Calculated properties

| Compound | Space group | Method | Remark | Formation energy [eV per atom] | experiment |
|---|---|---|---|---|---|
| PtCu3 | R-3m | r2SCAN meta-GGA | - | -0.1 | PtCu3 (Pm-3m): formation enthalpy = -43.19 kJ/mol (powder, direct synthesis calorimetry) |
| Zr2NbCo6Sn3 intermetallic | Immm | HSE06 hybrid DFT | - | -0.5 | - |
| K2Pd3Te4 (potassium palladium telluride) | Fmmm | DFT-LDA | doubtful: it relaxed to a cell whose proportions differ from the given one's by over 8% | -0.6 | - |
| KAu2 intermetallic | Imma | DFT (PBEsol) | - | -0.1 | - |
| LuNa2GaS4 (lutetium sodium gallium sulfide) | I-4 | SCAN | doubtful: it includes the strain energy of another functional's geometry | -1.4 | - |
| Mg6SnPbNF | F-43m | DFT (PBEsol) | - | -0.7 | - |
| Zr3TiPd2 intermetallic | Amm2 | r2SCAN meta-GGA | - | -0.5 | - |
| LaIrZn intermetallic | P-6m2 | DFT-LDA | - | -0.5 | - |
| Zr2TaC3 (zirconium tantalum carbide) | P-3m1 | DFT-LDA | - | -0.9 | - |
| Sr2ZnPbS4 (strontium zinc lead sulfide) | P2/m | rev-vdW-DF2 | doubtful: it includes the strain energy of another functional's geometry | -1.4 | - |
| Ba3SrAg4Se6 (barium strontium silver selenide) | Cm | HSE06 hybrid DFT | - | -1.4 | - |
| K2HOCl | P21/m | PBEsol+D3(BJ) | doubtful: it includes the strain energy of another functional's geometry | -1.7 | - |
| TaReS2Se2 | P3m1 | rVV10 | - | -0.6 | - |
| Mg4Ta2O9 (magnesium tantalum oxide) | P63/m | r2SCAN meta-GGA | - | -3.0 | - |
| Cs4AuBr3 | Cmmm | r2SCAN meta-GGA | - | -1.7 | - |
| KAlPH | P63mc | PET-OMat-S (machine-learned potential) | - | -0.5 | - |
| VPd2 | Immm | PET-OMAD-S (machine-learned potential) | - | -0.3 | - |
| Pb2SnS2Se | I4/mmm | r2SCAN meta-GGA | - | -0.6 | - |
| NiAg2Cu3 | P2/m | SevenNet-l3i5 (machine-learned potential) | - | 0.1 | - |
| In4Al2As3Sb3 | P3m1 | vdW-DF2 | - | -0.2 | - |
| ScRuGe (scandium ruthenium germanide) | P-62m | WC | doubtful: it includes the strain energy of another functional's geometry | -0.8 | - |
| Cd3MoN4 (cadmium molybdenum nitride) | Pmn21 | PET-OMat-S (machine-learned potential) | - | 0.0 | - |
| InAl5P3Sb3 | P3m1 | PET-MAD-S 1.6 (machine-learned potential) | - | -0.4 | - |
| Ga4NPAs2 | P-4m2 | r2SCAN meta-GGA | - | -0.3 | - |
| Zr3Rh2PdAl3 intermetallic | P-62m | BLYP | - | -0.9 | - |
| Mn6Zn2CN | Fm-3m | MACE-MPA-0 (machine-learned potential) | - | -0.2 | - |
| Ag3Al5 intermetallic | Amm2 | AM05 | - | 0.0 | - |
| MgPt2Ga intermetallic | P4/mmm | OFR2 | - | -0.8 | - |
| Ga6PAs5 | P3m1 | DFT-LDA | doubtful: it includes the strain energy of another functional's geometry | -0.3 | - |
| MoRu2IrAl2 intermetallic | I4mm | r2SCAN+SOC | - | -0.6 | - |
| Ca2CuZn6 intermetallic | P-3m1 | HSE06 hybrid DFT | - | -0.2 | - |
| LaRu2Cu2C (lanthanum ruthenium copper carbide) | P4/mmm | DFT (PBEsol) | - | -0.1 | - |